DFT results

Ni2SiAs (#31); DFT-PBEsol; calculated bandgap energy 0.00 eV
ScIn3Ga2P6 (Cm); DFT-PBEsol; calculated bandgap energy 0.95 eV
CdCoO3 (#123), initial space group P4/mmm; LAK; calculated bandgap energy 0.00 eV
SnSiO4 (P2), -1.2% biaxial strain in the (100) plane; HSE06@PBE; calculated bandgap energy 3.99 eV
Sr2HfRuO6 (#12), ε_biax = -2% in the (001) plane; DFT-PBE; calculated bandgap energy 0.00 eV
antifluorite Rb2Te (Fm-3m); PBE0; calculated bandgap energy 3.41 eV [observed: Rb2Te (phase not stated): band gap 3.3 eV]
tetragonal PbTiO3 (P4mm); DFT-r2SCAN; calculated bandgap energy 2.13 eV
SnSiGe2 (#156), pressurized to 3 GPa; DFT (LDA); calculated bandgap energy 0.00 eV
In3P2As (#25); mBJ; calculated bandgap energy 1.14 eV
Cd2SeTe (#160), ε_biax = +1.2% in the (0001) plane; GLLB-SC; calculated bandgap energy 0.75 eV
ZrSi (#65), relaxed from a Pmm2 structure; revPBE; calculated bandgap energy 0.00 eV [observed: ZrSi (phase not stated): band gap 0 eV (metallic, no gap)]
KZnP (#194), ε_biax = -1% in the (0001) plane; HSE06@PBE; calculated bandgap energy 1.68 eV
Sn2FeNbO6 (#123), pressurized to 1.5 GPa; WC; calculated bandgap energy 0.00 eV
Ti2VCN2 (#12), -1.5% (100) biaxial strain, out-of-plane dimension fixed; DFT-PBEsol; calculated bandgap energy 0.00 eV
crednerite CuMnO2; DFT-r2SCAN (remark: not the ground state); calculated bandgap energy 0.21 eV
CsKNiF6 (#216); DFT-HSE06; calculated bandgap energy 4.24 eV
SrCaAlTaO6 (F-43m), on the lattice of SrCaFeTaO6; DFT-PBEsol; calculated bandgap energy 3.50 eV
Cu8Sb3As (#99); DFT-PBE; calculated bandgap energy 0.00 eV
Zn3STe2 (#8); PBE0@PBE; calculated bandgap energy 2.14 eV
Nb2SnO6 (P-3m1), on the lattice of Nb2TiO6; rSCAN; calculated bandgap energy 0.00 eV [observed: unstrained Nb2SnO6 (C2/c): optical gap 2.33 eV (roughly, with about 2.45 eV in most powders from a flux, at an unstated temperature, by diffuse reflectance)]
ScP (#225), same cell size and shape as ScAs; DFT (LDA); calculated bandgap energy 0.00 eV [observed: unstrained ScP (Fm-3m): band gap 1.1 eV (p to d gap)]
TaNb2C3 (#155), uniaxially strained by +3% along [0001]; DFT-PBEsol; calculated bandgap energy 0.00 eV
MoCr2Si6 (#21), ε_biax = -0.8% in the (001) plane; DFT-PBE; calculated bandgap energy 0.25 eV
Pb2ZrHfO6 (#107); DFT-HSE06; calculated bandgap energy 3.23 eV